Simulation summary

| Formula | Symmetry | System | measured | Functional | Remark | Result |
|---|---|---|---|---|---|---|
| Föppl-structure lithium peroxide | - | - | optical gap = 3.0 eV (powder, 295 K, UV/Vis diffuse reflectance) | r²SCAN | - | calculated smallest direct gap 2.770 eV |
| copper metasilicate (CuSiO3) | No. 51 | - | - | r2SCAN+D3(BJ) | not the ground state; doubtful | lowest Γ-point phonon frequency excluding acoustic modes (imaginary reported as negative) 45.02 cm^-1 |
| magnesium hexafluorotitanate (MgTiF6) | No. 225 | - | - | SOGGA | doubtful | orientationally averaged effective hole mass (harmonic average) 3.065 m₀ |
| ScAl5N6 | No. 115 | - | - | GGA-PBEsol | without LO-TO splitting | highest phonon wavenumber at q = 0 (without LO–TO splitting) 828 cm^-1 |
| In2TeS4 | No. 12 | -1.5% biaxial strain in the (001) plane | - | RS-DDH | - | calculated Eg 1.9 eV |
| HfPtGe | Pnma | - | - | rev-vdW-DF2 | - | calculated Eg 0.0 eV |
| ordered Pb2CdS1.5Se1.5 | No. 12 | - | - | MACE-MPA-0 (machine-learned potential) | without LO-TO splitting | highest phonon wavenumber at q = 0 (without LO–TO splitting) 210 cm^-1 |
| RbIF2 | No. 12 | - | - | r²SCAN | - | V/N 29 Å^3/atom |